DFT results

r²SCAN gives 21R-silicon carbide (+1.2% axial strain in the [1$\bar{1}$00] direction) a cell volume per atom of 10 A^3/atom. As measured, unstrained SiC (P3m1) has a volume of 10.34 Å³/atom (diffraction).
r²SCAN gives trigonal Cd$_2$OTe (P3m1) (under an applied pressure of 1 GPa) a cell volume per atom of 24 A^3/atom.
WC predicts that tetragonal aluminum monoxycarbide (Al$_2$CO) (I$\bar{4}$2d) has a cell volume per atom of 11 A^3/atom.
r2SCAN+SOC gives NbTaRuC (P-6m2) a cell volume per atom of 14 A^3/atom.
PBEsol predicts that monoclinic BiIn$_2$LaTe$_4$ (P2/m) (+1.2% isotropic strain within the (001) plane) has a cell volume per atom of 34 A^3/atom.
HSE06 predicts that tetragonal NiTi$_2$W (P4/mmm) has a cell volume per atom of 15 A^3/atom.
WC gives rhombohedral H$_6$PdSr (R$\bar{3}$m) (-1.5% axial strain in the [0001] direction) a cell volume per atom of 10 A^3/atom.
PET-MAD-S 1.6 (machine-learned potential) gives monoclinic K$_2$Li$_2$O$_4$Th (C2/m) (-2.25% isotropic strain within the (001) plane) a cell volume per atom of 15 A^3/atom.